Computed values

LAK predicts that Mg2SnHfO6 in R3 (remark: doubtful: it includes the strain energy of another functional's geometry) has a ΔH<sub>f</sub> of -2.9 eV atom⁻¹.
PBE+U gives RbCoAsO<sub>4</sub> in #33 an average volume per atom of 18 Å3/atom.
PBE predicts that AgIn in #187 (remark: without LO-TO splitting) has a highest optical phonon frequency at Γ of 140 cm^-1.
PBE+D3(BJ) predicts that ordered AlAs<sub>0.5</sub>P<sub>0.5</sub> in #115 (under uniaxial strain of +3% in the [001] direction) has a lowest q = 0 optical phonon frequency ν<sub>opt</sub> (minus sign if imaginary) of 116.6 cm^-1 and an average electronic part of the relative permittivity of 8.757.
rSCAN predicts that lonsdaleite (carbon) has a calculated minimum direct band gap of 5.219 eV. When C (diamond, Fd-3m) is measured, the smallest direct gap is 7.3 eV (Γ25'v to Γ15c).
PBE+D3(BJ) gives SiS<sub>2</sub> (silicon(IV) sulfide) in #14 a lowest q = 0 optical phonon frequency ν<sub>opt</sub> (minus sign if imaginary) of 80.36 cm^-1, an average electronic part of the relative permittivity of 4.798 and an orientationally averaged refractive index in the long-wavelength limit of 2.190.
PBEsol gives Hf<sub>3</sub>Ta<sub>3</sub>C<sub>4</sub> in #164 (at 5 GPa) a density of states within about 0.2 eV of the Fermi energy of 0.437 states/eV per atom.
vdW-DF-C09 predicts that SnPtS<sub>3</sub>Se in #156 (-2.4% isotropic strain within the (0001) plane) has an average volume per atom of 21 Å3/atom.
MACE-MPA-0 (machine-learned potential) predicts that CaSnF<sub>6</sub> in #148 (remark: doubtful) has an average volume per atom of 20 Å3/atom.
rev-vdW-DF2 gives InAlSeTe in P3m1 (-0.8% biaxial strain in the (0001) plane) a perpendicular strain ε<sub>⊥</sub> along the (0001) normal of 0.480 %.
SevenNet-l3i5 (machine-learned potential) gives In2GaAlN4 in R3m a ΔH<sub>f</sub> of -0.4 eV atom⁻¹.
PBE gives InGa2P2As in Imm2 a ΔH<sub>f</sub> of -0.3 eV atom⁻¹.
AM05 predicts that SrPbTi<sub>2</sub>O<sub>6</sub> in #121 (remark: doubtful: it includes the strain energy of another functional's geometry) has a ΔH<sub>f</sub> of -2.9 eV atom⁻¹.
PBE gives BaCrSb<sub>2</sub> in #139 (under uniaxial strain of +2.4% in the [100] direction) a net magnetic moment μ of 0.0 μB per atom.
PBEsol predicts that Cs<sub>4</sub>Ge<sub>3</sub>S<sub>3</sub> in #42 (keeping the Cs<sub>4</sub>Si<sub>3</sub>S<sub>3</sub> lattice) has a calculated bandgap of 0.0 eV.
PET-MAD-S 1.6 (machine-learned potential) gives In<sub>3</sub>P<sub>2</sub>As in #25 a ΔH<sub>f</sub> of -0.4 eV atom⁻¹.
PBE gives K<sub>2</sub>PdC<sub>2</sub> in #164 a calculated minimum direct band gap of 1.429 eV. When K2PdC2 (P-3m1) is measured, the smallest direct gap is 2.55 eV (powder, diffuse reflectance).
PBE gives MgGeN<sub>2</sub> (magnesium germanium nitride) in #156 (strained +4.5% in shear between [1-100] and [0001]) an E<sub>strain</sub> of 4.321 meV atom⁻¹ and a shear stress of 2.490 GPa.
PBEsol predicts that CsHgBr3 in Pm-3m has an average volume per atom of 34 Å3/atom. Experiment gives it a volume of 38.42 Å³/atom (diffraction).
HSE03 gives PbCa<sub>2</sub>F<sub>6</sub> in #164 a calculated minimum direct band gap of 6.082 eV.
r2SCAN gives Sn<sub>4</sub>Si<sub>4</sub>C<sub>5</sub>Ge<sub>3</sub> in #6 a shortest center-to-vertex distance in the Si coordination polyhedron of 1.895 Å and a longest Si–neighbour distance in the first coordination sphere of 2.046 Å.
rev-vdW-DF2 predicts that SnGeTe2 in Pmn21 has an average volume per atom of 30 Å3/atom.
SevenNet-l3i5 (machine-learned potential) predicts that Cs<sub>2</sub>PbSnBr<sub>6</sub> in #83 (at 4 GPa) has an average volume per atom of 35 Å3/atom.
CHGNet 0.3.0 (machine-learned potential) gives LaFeNi<sub>4</sub> in #187 an average volume per atom of 15 Å3/atom.
PBE gives ilmenite-type magnesium metastannate a ρ<sub>calc</sub> of 5.441 g/cc, a ⟨d<sub>NN</sub>⟩ of 2.059 Å, a length of lattice vector a of 5.320 Å, a unit cell dimension c of 14.27 Å and a mean distance d<sub>avg</sub> of the 3 nearest atoms from the Sn site of 2.054 Å. When it is measured, a = 5.25, c = 14.09 Å (ilmenite, X-ray diffraction).
LDA+SOC gives Pt (platinum) in #225 (at 15 GPa) a calculated bandgap of 0.0 eV. Experiment gives Pt (Fm-3m) at ambient pressure a band gap of 0 eV (a metal, no gap).
PET-OMAD-S+D3(BJ) (machine-learned potential) gives WMoS<sub>2</sub>Se<sub>2</sub> in #187 an elastic stiffness c44 of 28.07 GPa.
PBE gives an atomically thin sheet of ordered Sb<sub>2</sub>S<sub>1.5</sub>Se<sub>1.5</sub> (remark: doubtful) an E<sub>vac</sub> − E<sub>VBM</sub> of 5.6 eV.
r2SCAN+SOC predicts that Hf<sub>2</sub>Zr<sub>3</sub>VN<sub>6</sub> in #5 (under uniaxial strain of -1.5% in the [010] direction) has a density of states within about 0.4 eV of the Fermi energy of 0.362 states/eV per atom.
PBEsol predicts that ordered Sc<sub>0.6</sub>In<sub>0.4</sub>N in #139 (+3% isotropic strain within the (001) plane) has a perpendicular strain ε<sub>⊥</sub> along the (001) normal of -2.175 %.
PBEsol predicts that ordered HgS<sub>0.5</sub>Te<sub>0.5</sub> in #123 has a density of states within about 0.2 eV of the Fermi energy of 0.453 states/eV per atom, a Fermi velocity averaged over the Fermi surface of 6.986 10⁵ m/s and a ΔE relative to Pmmn of 44.98 meV atom⁻¹.
PET-OMAD-S (machine-learned potential) predicts that AuBi in P3m1 has an average volume per atom of 26 Å3/atom.